First-principles data

DFT-PBEsol run on BaF4Pd [I4/mcm] finished: computed widest gap near the Fermi level = 2.161 eV, computed gap between filled and empty levels = 1.219 eV
DFT-r2SCAN run on InSn3 [I4/mmm] (remark: doubtful: it includes the strain energy of another functional's geometry) finished: energy of formation = 0.18 eV per atom
HSE06@PBE run on GeHfN4Si [P21/m] finished: computed band gap = 3.42 eV
PET-MAD-S 1.6 (machine-learned potential) run on CdHgTe2 [P3m1], In substitutional on Hg (In_Hg), on 1 of 9 sublattice sites finished: substitution energy = -0.72 eV
DFT-PBE run on CdLa2Si(010) surface [Amm2], 9.1 Å thick layer finished: mean distance to the nearest neighbour = 2.908 Å, distance between the film's outermost nuclei = 6.842 Å, shortest distance between two atoms = 2.743 Å
DFT-HSE06 run on HfS4Zr [C2/m], free-standing 2D crystal, thickness 1 layer finished: electron affinity = 5.03 eV
DFT-PBE run on CHf3N2 [P-3m1], neutral C antisite on the N site (C_N), in-plane biaxial strain of +0.8%, (0001) orientation (pseudocubic {111}), 24-atom simulation cell, elemental phases as reference finished: defect formation energy = 1.19 eV
DFT-PBE run on chalcopyrite MgSiN2 [I-42d], (110) surface, 6.5 Å film finished: surface energy = 2.00 J/m²
DFT-PBEsol run on Fe, (001) film, about 7 Å thick, with Ti for the outermost Fe (remark: doubtful) finished: net moment = 0.83 μB per atom
DFT-PBEsol run on AlAs2Ga [P2/m], neutral vacancy on the Al sublattice (V_Al), relative to the pure elements, supercell of 32 atoms finished: defect formation energy = 2.24 eV
rVV10 run on 6R-S2Ta [R3m], neutral H interstitial (H_i), tantalum-rich, 24 atoms/cell finished: defect formation energy = -0.44 eV
DFT-PBE run on C5HfMo2Ta2 [C2/m], neutral C self-interstitial (C_i), relative to the pure elements, supercell of 30 atoms finished: defect formation energy = 4.26 eV
r2SCAN+rVV10 run on NiSn(110) surface [Pnma], 9.6 Å thick layer finished: surface energy = 1.67 J/m²
HSE03 run on BN [P-6m2], sheet, 3 layers finished: computed band gap = 5.48 eV [experiment: BN (P-6m2): optical gap 5.83 eV (film, 1 layer, UV-vis absorption)]
DFT-PBEsol run on CuSe4Zr2 [I41/amd], neutral Cu antisite on the Se site (Cu_Se), 28-atom host supercell finished: largest shift of a host atom = 0.090 Å
DFT-PBE run on hexagonal Cl3CsMg(11-20) surface [P63/mmc], 7.4 Å thick layer finished: mean distance to the nearest neighbour = 2.694 Å, distance between the film's outermost nuclei = 6.747 Å, shortest distance between two atoms = 2.445 Å
DFT-r2SCAN run on Cd2Mg4O7Zn [Cm] finished: energy of formation = -2.20 eV per atom
PET-OMat-S (machine-learned potential) run on C4NbZr3 [R-3m], neutral vacancy on the Zr sublattice (V_Zr) (site 1 of 2), relative to the pure elements, supercell of 32 atoms finished: defect formation energy = 7.66 eV
DFT-PBEsol run on Sr4AlTaO8 [C2/m], N substituting for O (next to 1 Ta), 12.5% N finished: computed widest gap near the Fermi level = 2.303 eV, computed gap between filled and empty levels = 0.459 eV
DFT-PBEsol run on BrCl3H8Li4O4 [Pm] finished: mean distance from Cl to its 2 nearest neighbours = 2.135 Å, mean distance from Br to its 2 nearest neighbours = 2.215 Å
HSE06@PBE run on MgO3Zn2 [Cmc21], N substitutional on O (N_O) (next to 2 Mg and 2 Zn), dopant: N, 5.56% finished: computed gap between filled and empty levels = 1.414 eV, net spin moment of the cell = 1 μB, largest spin moment on one atom = 0.228 μB
DFT (LDA) run on As2P2Zn4Zr [P4/mmm] finished: density of states within about 0.4 eV of the Fermi level = 0.181 states/eV per atom, shear modulus (Hill average) = 38.59 GPa, Young's modulus (Hill average) = 101.5 GPa, elastic constant C11 = 153.2 GPa, elastic constant C12 = 53.40 GPa, elastic constant C13 = 56.42 GPa
DFT-PBE run on Al2NiRu(110) surface [P4/mmm], 8.4 Å thick layer (remark: doubtful: it includes the strain energy of another functional's geometry) finished: surface energy = 1.91 J/m²
DFT-PBEsol run on Pb6S5Se(10-10) surface [P-3m1], 7.3 Å thick layer finished: surface energy = 0.43 J/m²
DFT-PBEsol run on BiO4SSeY3 [Amm2] finished: density = 6.371 g/cm³, mean distance to the nearest neighbour = 2.403 Å, lattice constant a = 5.351 Å, lattice constant b = 5.345 Å, lattice constant c = 11.86 Å, mean distance from Se to its 20 nearest neighbours = 3.451 Å
DFT-PBEsol run on CoNb4Si(101) surface [P4/mcc], 5.8 Å thick layer finished: mean distance to the nearest neighbour = 2.499 Å, distance between the film's outermost nuclei = 4.234 Å, shortest distance between two atoms = 2.372 Å
DFT-r2SCAN run on Ba2NbO6Ti [Cmmm], N substitutional on O (N_O) (next to 2 Ti), on 1 of 18 sublattice sites finished: substitution energy = 3.38 eV
PBE+D3(BJ) run on Al3BAs4 [P3m1], O substituting for As (site 4 of 4), 1 in 16 finished: computed gap between filled and empty levels = 0.000 eV
vdW-DF-cx run on ZrTa2C3 [P-3m1], (10-10) surface, 11.0 Å film (remark: doubtful: it includes the strain energy of another functional's geometry) finished: surface energy = 4.22 J/m²
DFT-PBEsol run on M'-O4TaY(010) surface [P2/c], 5.4 Å thick layer finished: ionization potential = 7.69 eV
PBE+D3(BJ) run on S3SeSn2 [P-3m1], free-standing 2D crystal, 3-layer finished: computed band gap = 1.18 eV
DFT-HSE06 run on C10GeSi8Sn [Pm] (remark: doubtful: it includes the strain energy of another functional's geometry) finished: energy of mixing from SnSi4C5 and GeSi4C5 in the R3m structure = 0.581 meV/atom